MoW3S2Se6, sheet, +1% biaxial strain in its plane by GGA-PBE => electron effective mass 0.40 electron masses
GeSi$_5$ (space group I-4m2) by GGA-PBEsol => theoretical smallest direct gap 0.492 eV
MoSTe, free-standing 2D crystal, uniaxial strain ε$_{xx}$ = +2%, x ∥ shortest lattice vector by GGA-PBEsol (remark: doubtful) => electron affinity 4.85 eV
BaMnPAs (space group I4/mmm), -0.8% biaxial strain in the (110) plane by GGA-PBEsol => largest spin moment on one atom 2.764 μB, mean in-plane stress, positive in tension -1.165 GPa
YScN2 (space group P3m1), +1% uniaxial strain along [0001] by GGA-PBE => mean transverse strain -0.180 %
LiBiCr2O6 (space group Cmm2) by PBE+U => lattice constant a 7.280 Å, lattice constant b 7.681 Å, lattice constant c 4.529 Å
CuO (space group P4$_2$/mmc) by GGA-PBE => density of states within about 0.2 eV of the Fermi level 0.560 states/eV per atom, mean Fermi velocity 2.939 10⁵ m/s
L12 Pt3Zn (space group Pm-3m) by GGA-PBE => theoretical band gap 0.00 eV
AgGaO2 (space group R3m) by GGA-PBEsol (remark: doubtful) => density of states within about 0.2 eV of the Fermi level 0.189 states/eV per atom
ZrSi$_2$N$_4$ (space group Pm), +1% axial strain in the [100] direction by PET-OMAD-S (machine-learned potential) => volume 12.2 Å³ per atom
Bi$_2$Pb$_2$Te$_5$ (space group Cm) by SevenNet-l3i5 (machine-learned potential) => volume 37.5 Å³ per atom
NbP (space group P6$_3$/mmc) by GGA-PBE => density of states within about 0.2 eV of the Fermi level 0.439 states/eV per atom
Ni$_3$IrGe$_2$Si$_2$ (space group Pm), biaxial ε$_∥$ = +2%, (001) plane by PET-OMat-S (machine-learned potential) => energy relative to the unstrained cell 7.144 meV/atom, mean in-plane stress, positive in tension 4.088 GPa
NaBiSSe (space group I41md), -1.5% biaxial strain in the (110) plane, other dimensions held by GGA-PBE (remark: doubtful: the k-points may have missed a band edge, or a crossing of bands) => theoretical band gap 0.65 eV
monoclinic HfO2 (space group P21/c) by HSE06@PBE => theoretical smallest direct gap 5.938 eV; vs lab value: smallest direct gap 5.61 eV (monoclinic, powder, 300 K, diffuse reflectance)
CuPVO$_4$ (space group P2$_1$/c) by r²SCAN => largest spin moment on one atom 2.630 μB
Sn3GeO4 (space group P21), -3% biaxial strain in the (010) plane, other dimensions held by r²SCAN => theoretical band gap 1.55 eV
Ni$_2$Fe$_3$ (space group P4/mmm), biaxial ε$_∥$ = +2%, (001) plane by GGA-PBE => density of states within about 0.2 eV of the Fermi level 0.650 states/eV per atom, spin polarisation near the Fermi level -45.27 %, largest spin moment on one atom 2.611 μB; vs lab value: unstrained Fe0.6Ni0.4 (alloy, Fm-3m): ordered moment 2.44 μB (polycrystal, for Fe, 298 K, disordered, neutron scattering)
theta-Al$_2$O$_3$, [010], [100] shear strain component = +3% by LDA (remark: doubtful) => hole mass (harmonic mean over directions) 3.955 m_e
ZrTe$_2$ (space group P-3m1), same cell size and shape as TiTe$_2$ by PBE+D3(BJ) => resistivity times mean free path, ρλ (in the basal plane) 15.32 10⁻¹⁶ Ω m²
rock-salt TaC by r²SCAN => density of states within about 0.2 eV of the Fermi level 0.302 states/eV per atom, mean Fermi velocity 10.01 10⁵ m/s, shear modulus (Hill average) 230.9 GPa, Young's modulus (Hill average) 564.9 GPa, energy relative to the P-62m structure -507.3 meV/atom; vs lab value: shear modulus 221 GPa, Young's modulus 560 GPa
WMoS4, sheet by PET-OMAD-S (machine-learned potential) => mean in-plane Young's modulus of the sheet 122.5 N/m
Zr2NbN3 (space group P-6m2) by GGA-PBE => density 7.448 g/cm³, mean distance to the nearest neighbour 2.267 Å, lattice constant a 3.061 Å, lattice constant c 8.717 Å, mean distance from the Zr site to its 6 nearest neighbours 2.313 Å
In$_3$Ni$_2$ (space group P-3m1) by PET-OMat-S (machine-learned potential) => volume 18.2 Å³ per atom; vs lab value: volume 17.65 Å³/atom (diffraction)